Calculated properties

According to r²SCAN, MnPd3In2 (Cmmm) has a calculated bandgap of 0.0 eV.

According to HSE06, Rb2KLaCl6 (P21/c) has a calculated bandgap of 6.9 eV.

According to HSE06, Na4(O2)F6 (P-1) has a calculated bandgap of 1.4 eV.

According to HSE06, Pd4Cu3Sb (Pmma) has a calculated bandgap of 0.0 eV.

At the r²SCAN+rVV10 level, BaPd2Te4 (P21/m) shows a calculated bandgap of 0.4 eV.

According to HSE06, C10H9Br4N3Pt (P21/m) has a calculated bandgap of 1.9 eV.

At the HSE06 level, K2Pd3S4 (Fddd) shows a calculated bandgap of 2.2 eV.

According to r²SCAN+U+rVV10, K2Cu(C2O4)2·4H2O (P21/c) has a calculated bandgap of 2.5 eV.

According to HSE06, Cs2Y2Te3Se (P3m1) has a calculated bandgap of 1.9 eV.

According to r²SCAN, CaY2In9 (P4/mmm) has a calculated bandgap of 0.0 eV.

At the r²SCAN level, Zr2VAl (P4/mmm) shows a calculated bandgap of 0.0 eV.

At the r²SCAN level, CuZnAl (P21/m) shows a calculated bandgap of 0.0 eV.

According to HSE06, MgHg2Se2S (Cmc21) has a calculated bandgap of 1.3 eV.

At the r²SCAN level, Sr2CuO2I (R-3m) shows a calculated bandgap of 2.8 eV.

According to HSE06, Tutton salt Cs2Cr(SO4)2·6H2O has a calculated bandgap of 4.0 eV.

According to HSE06, RbLiHgS2 (I-4m2) has a calculated bandgap of 2.1 eV.

At the HSE06 level, CsK2Np3S8 (Pc) shows a calculated bandgap of 1.4 eV.

At the HSE06 level, Sr2GaTiS5 (Cmc21) shows a calculated bandgap of 2.2 eV.

At the HSE06 level, ZnRhF6 (P-31c) shows a calculated bandgap of 2.3 eV.

According to HSE06, ZnHCl (P21/c) has a calculated bandgap of 5.1 eV.

At the HSE06 level, Fr3Rb2Br5 (C2/m) shows a calculated bandgap of 5.2 eV.

At the HSE06 level, CsCuRhF6 (Imma) shows a calculated bandgap of 3.3 eV.

Experimentally, Ba2MgMoO6 (Fm-3m) has a band gap of 2.7 eV (powder, diffuse reflectance). At the GW (G0W0@r²SCAN) level, double perovskite Ba2MgMoO6 shows a calculated bandgap of 3.8 eV.

According to r²SCAN, Ta2Rh3 (Fdd2) has a calculated bandgap of 0.0 eV.